Simulation summary

Au₂CaGa₈ [I4/mmm], (1 0 3) surface by DFT (PBEsol) → surface energy γ 0.8 J/m^2
AsCl₆Rb [F-43m], (2 1 1) surface by r2SCAN+rVV10 → surface energy γ 0.2 J/m^2
C₃NTi₄ [R-3m] by DFT (r2SCAN) → r2SCAN electron-phonon resistivity at room temperature in the lowest-resistivity direction, including any SOC correction 11.97 μΩ-cm
InLiS₂ [R-3m] by DFT (r2SCAN) → crystallographic density D_x 4.10 g/cm³, energy above the convex hull of competing phases 39 meV/atom, cohesive energy E_c 3.57 eV/atom [experimental value: InLiS2 (Pna21): density 3.52 g/cm³ (single crystal, as-grown, yellowish)]
Ca₆FeN₅ [R3c] by DFT (r2SCAN) → calculated electronic band gap 0.0 eV
CrNO₂Ti [Cc] by DFT (PBEsol) → volume 10 A^3/atom
Ca6La6ScGa6Al6Hf6SbO48 [P1], (10-1) surface by DFT (r2SCAN) → surface energy γ 1.4 J/m^2
CdNa₄P₂ [C2] by r2SCAN+rVV10 → calculated electronic band gap 1.0 eV
Na5Cu3Ti4O12 [C2/m] by r2SCANh → calculated electronic band gap 2.4 eV
LiZnGe [F-43m], (110) surface by DFT (PBEsol) (remark: perhaps lowered by a distortion) → surface energy γ 0.5 J/m^2
CoVO4 [P43] by r2SCAN+U → magnetic moment per atom 0.0 Bohr magnetons per atom
La₃Lu₅Pd₄ [Pm], (1 0 -1) surface by DFT (r2SCAN) → surface energy γ 1.1 J/m^2
AlGeTc [I4mm], (1 0 3) surface by DFT (r2SCAN) (remark: may be polar) → surface energy γ 2.1 J/m^2
delafossite AgAlO2 [R-3m] by hybrid DFT (HSE06) → volume 11 A^3/atom [experimental value: AgAlO2 (P63/mmc): volume 11.09 Å³/atom (diffraction)]
Al₂CuO₄ [I4₁/amd] by r2SCAN+U → bulk modulus B_0 206 GPa
CMo₂PrSi₂ [P4/mmm] by Meep, on r2SCAN → polarization contrast ratio of the wire grid at a wavelength of 365 nm 32.6 dB, WGP transmittance T at λ = 365 nm 65 %